Calculated properties

CoCr2Te4, (001) film, about 12 Å thick (on the ordered crystal's own axes)
functional: HSE06
electronic DOS in a window of about ±0.2 eV centered on the Fermi energy: 0.304 states/eV per atom
spin polarization around the Fermi energy: 58.97 %
maximum spin magnetic moment on a single atom: 3.600 μB

ordered Hf0.5Ti0.5Mn2 [F-43m, no. 216], neutral antisite manganese on the hafnium sublattice, 24 atoms per supercell, pure elements as reference
functional: MS-B86bl
remark: doubtful: it includes the strain energy of another functional's geometry
E_form: 1.29 eV

AlC3Ta4 MAX phase, lanthanum atom occupying a tantalum lattice site (6-fold site), 4.17% La doping
functional: HSE06
electronic DOS in a window of about ±0.4 eV centered on the Fermi energy: 0.223 states/eV per atom

MgAgCl3 [P21/m], neutral Ag vacancy, 40-atom cell
functional: HSE06
remark: doubtful
total magnetization of the cell: 1 μB

MgScNi [P4/mmm], (110) surface, 4.5 Å film
functional: HSEsol
remark: doubtful: it includes the strain energy of another functional's geometry
γ_surf: 1.25 J m⁻²

Al2As4Sr3 [C2/c, no. 15]
functional: DD-r2SCANH
calculated largest energy gap near the Fermi level: 2.092 eV
calculated occupied-unoccupied gap: 2.092 eV

AtBaNaO6Sr [F-43m, no. 216]
functional: r2SCAN
remark: doubtful
orientationally averaged effective hole mass (harmonic average): 1.539 m_0

AgPd2Sr2(100) slab [P4/mbm, no. 127], 7.4 Å thick film
functional: r2SCAN
avg. NN distance rNN: 2.828 Å
height difference between the highest and lowest nuclei in the film: 6.513 Å
closest atom–atom distance: 2.669 Å

InY2Zn2 [P4/mbm, no. 127], neutral interstitial carbon atom, supercell size: 30 atoms
functional: r2SCAN
largest atomic shift in the host crystal: 0.172 Å

Co3Ga2Y [P6/mmm, no. 191]
functional: r2SCAN
cell length a: 8.773 Å
lattice constant c: 4.006 Å
observed: a = 8.819, c = 4.056 Å (diffraction)

La2OS2(010) slab [Cmc2_1, no. 36], 7.6 Å thick film
functional: r2SCAN
conduction band minimum below the vacuum level: 2.49 eV

N2TiW [P3m1, no. 156], neutral antisite titanium on the tungsten sublattice (site 1 of 2), supercell size: 32 atoms
functional: HSE06
electronic DOS in a window of about ±0.4 eV centered on the Fermi energy: 0.419 states/eV per atom

Bi2PbSe3Te [P2/m, no. 10]
functional: HSE06
calculated band-gap energy: 0.85 eV

GaTiZnZr [I-4m2, no. 119]
functional: r2SCAN+D3(BJ)-ATM
enthalpy of formation: -0.42 eV per atom

AlFe2Zn [P4/mmm, no. 123], neutral antisite zinc on the iron sublattice, supercell size: 32 atoms
functional: r2SCAN
average nearest-neighbor outward relaxation at the defect site: 0.023 Å
largest atomic shift in the host crystal: 0.040 Å

IrY3(010) slab [Pnma, no. 62], 9.2 Å thick film
functional: optPBE-vdW
electronic DOS in a window of about ±0.2 eV centered on the Fermi energy: 1.365 states/eV per atom

scheelite-type YVO4 [I41/a], Te substituting for V, 1 in 4
functional: LDA+U
total magnetization of the cell: 0.996 μB
maximum spin magnetic moment on a single atom: 0.192 μB

Ag2BiIn5Ni2 [P3m1, no. 156], gallium atom occupying an indium lattice site (6-fold site), substitution level 1/15
functional: HSE06
substitution energy E_sub: -0.11 eV

Al2CaMgPt2 [P-3m1, no. 164]
functional: r2SCAN
cell length a: 4.381 Å
lattice constant c: 6.828 Å

BaFMnP(100) slab [P4/nmm, no. 129], 3.9 Å thick film
functional: r2SCAN+rVV10
γ_surf: 0.87 J m⁻²

WPt2 [Immm]
functional: HSE06
electronic DOS in a window of about ±0.4 eV centered on the Fermi energy: 0.414 states/eV per atom

AlCoIrPt(110) slab [P4mm, no. 99], 5.9 Å thick film
functional: r2SCAN
electronic DOS in a window of about ±0.2 eV centered on the Fermi energy: 0.537 states/eV per atom
spin polarization around the Fermi energy: -32.54 %
maximum spin magnetic moment on a single atom: 2.255 μB

GaMnRuTa [F-43m, no. 216], neutral antisite gallium on the ruthenium sublattice, supercell size: 32 atoms
functional: r2SCAN
average nearest-neighbor outward relaxation at the defect site: 0.038 Å
largest atomic shift in the host crystal: 0.055 Å

ZB gallium arsenide, antimony atom occupying a gallium lattice site, substitution level 1/16
functional: PBEsol
substitution energy E_sub: 2.33 eV